formula & symmetry & system & theory & remark & result & experimental value \\
\hline
W$_{6}$C$_{5}$ & C2/m, #12 & - & PET-OMat-S (machine-learned potential) & without LO-TO splitting & highest phonon wavenumber at q = 0 (without LO–TO splitting) 710 cm^-1 & - \\
ordered Si$_{0.5}$Ge$_{0.5}$ & I$\bar{4}$m2, #119 & +1% uniaxial strain along [110] & GFN1-xTB (tight binding) & - & lowest zone-center optical phonon frequency (negative if imaginary) 72.74 cm^-1 & - \\
HfNb4C2N3 & R3m & - & SCAN & - & density of states within about 0.2 eV of the Fermi energy 0.372 states/eV per atom & - \\
MgZnO2 & Pmc21 & +1.6% uniaxial strain along [100] & PBEsol & - & atomic volume 11.9 Å3/atom & - \\
Ga$_{2}$Sc$_{2}$SbN$_{5}$ & I$\bar{4}$m2, #119 & - & PBEsol & - & atomic volume 13.8 Å3/atom & - \\
AgSbF$_{2}$Br$_{2}$ & P4mm, #99 & - & PBE+D3(BJ) & - & unit-cell edge length a 3.877 Å; cell parameter along the c axis 8.473 Å; mass density 5.573 g cm⁻³; mean NN distance 2.483 Å; minimum distance from Sb to its nearest neighbors 2.173 Å; maximum first-shell Sb–neighbour separation r$_{max}$ 2.173 Å & - \\
ordered InP$_{0.75}$As$_{0.25}$ & Cm, #8 & +1% biaxial strain in the (001) plane & LDA & doubtful: the gap is so narrow that the bands may be crossed or inverted & calculated energy band gap 0.04 eV & - \\
MnNb$_{2}$C$_{2}$ & P4/mbm, #127 & - & PBE & - & atomic volume 11.1 Å3/atom & - \\
NiMgO$_{2}$ & C2/m, #12 & +1.5% biaxial strain in the (001) plane, other dimensions held & PBE & doubtful & mean NN distance 2.101 Å; minimum distance from Mg to its nearest neighbors 2.089 Å; maximum first-shell Mg–neighbour separation r$_{max}$ 2.147 Å & - \\
CdZnS2 & P3m1 & -3.6% uniaxial strain along [0001], other dimensions held & PBE & - & strain energy 11.54 meV/atom; applied uniaxial stress (σ > 0 for tension) -4.334 GPa & - \\
Li4MoFe3P4 & Amm2 & -3% biaxial strain in the (100) plane, other dimensions held & PBE & - & density of states within about 0.4 eV of the Fermi energy 0.493 states/eV per atom; spin polarization around the Fermi energy -28.59 %; largest local spin magnetic moment μ$_{spin}$ 1.325 μ_B; direction-averaged in-plane stress σ$_{ip}$ (positive for tension) -6.167 GPa & - \\
ordered W$_{0.25}$Mo$_{0.75}$N & P$\bar{6}$m2, #187 & -3% uniaxial strain along [0001] & PBE & - & density of states within about 0.2 eV of the Fermi energy 0.374 states/eV per atom & - \\
ordered Cu$_{2}$Sb$_{0.5}$As$_{0.5}$ & P4mm, #99 & +1.5% biaxial strain in the (001) plane & LDA & - & density of states within about 0.2 eV of the Fermi energy 0.341 states/eV per atom & - \\
rutile TiO2 & P42/mnm & at 10 GPa & SCAN & doubtful: it includes the strain energy of another functional's geometry & enthalpy relative to the P21/c phase 18.24 meV/atom & - \\
ordered Al$_{0.5}$Ga$_{0.5}$P & R3m, #160 & - & PBE & - & lowest zone-center optical phonon frequency (negative if imaginary) 93.75 cm^-1 & - \\
Y$_{2}$GaSc$_{2}$N$_{5}$ & I4/mmm, #139 & +0.5% uniaxial strain along [100] & PBEsol & - & strain energy 0.320 meV/atom; applied uniaxial stress (σ > 0 for tension) 1.522 GPa & - \\
ScIn2AlO6 & Cm & on the lattice of ScGa2AlO6 & PBE & - & mean NN distance 1.939 Å; avg. NN distance at the In site (4 neighbors) 2.050 Å & - \\
MgO & - & - & LDA & - & atomic volume 9.0 Å3/atom & volume = 9.34 Å³/atom (diffraction) \\
FeBC & P6$_{3}$mc, #186 & on the lattice of OsBC & PBE & - & mean NN distance 1.770 Å; avg. NN distance at the Fe site (14 neighbors) 2.544 Å & - \\
AgYK$_{2}$Br$_{6}$ & Fm$\bar{3}$m, #225 & - & PBEsol & - & calculated energy band gap 3.00 eV & - \\
SnPb & R$\bar{3}$m, #166 & - & LDA & doubtful & energy difference ΔE with respect to the F222 phase -19.03 meV/atom & - \\
GaP & R$\bar{3}$m, #166 & - & GFN1-xTB (tight binding) & - & bulk modulus B$_{0}$ 59 GPa & GaP (zincblende, F-43m): bulk modulus = 88 GPa \\
MnLi$_{2}$F$_{4}$ & Cmmm, #65 & - & PBEsol & - & atomic volume 11.2 Å3/atom & - \\
2H-Au & - & - & LDA & - & bulk modulus B$_{0}$ 192 GPa & Au (Fm-3m): bulk modulus = 165 GPa \\
V$_{2}$ZrHfSi$_{2}$Ge$_{2}$ & Pmm2, #25 & -1.5% uniaxial strain along [001] & PBEsol & - & atomic volume 15.8 Å3/atom & - \\
Ru$_{2}$SrBaO$_{6}$ & Amm2, #38 & +1% biaxial strain in the (010) plane & PBE & - & atomic volume 13.3 Å3/atom & - \\
K2TaAsO6 & Fm-3m & - & MACE-MPA-0 (machine-learned potential) & - & shear modulus (VRH average) 122.7 GPa; isotropic Young's modulus in the Voigt–Reuss–Hill (VRH) scheme 293.4 GPa; ν$_{H}$ 0.196; longitudinal sound velocity v$_{l}$ (polycrystalline) 7.340 km s⁻¹; polycrystalline shear wave velocity 4.513 km s⁻¹; θ$_{D}$ from the mean sound velocity 650.2 K & - \\
Ga2Al2BP5 & R3m & - & PBE & - & atomic volume 19.1 Å3/atom & - \\
Al$_{3}$Ga$_{2}$InAs$_{6}$ & Pm, #6 & - & PBEsol & - & reciprocal of the direction-averaged inverse hole effective mass 0.158 m₀ & - \\
CoAl2O4 & Fd-3m & - & PBEsol+U & not the ground state & largest local spin magnetic moment μ$_{spin}$ 2.604 μ_B & ordered moment = 1.9 μB (spinel, for Co, 3 K, neutron powder diffraction) \\
AgCu & P4/mmm & -3% uniaxial strain along [001] & LDA & doubtful: the k-mesh, or the interpolation on it, may be too coarse & strain energy 3.316 meV/atom; applied uniaxial stress (σ > 0 for tension) -1.705 GPa & - \\
ordered Sn$_{0.125}$Si$_{0.875}$ & P$\bar{4}$3m, #215 & +0.5% uniaxial strain along [110] & GFN1-xTB (tight binding) & - & strain energy 0.180 meV/atom; applied uniaxial stress (σ > 0 for tension) 0.522 GPa & - \\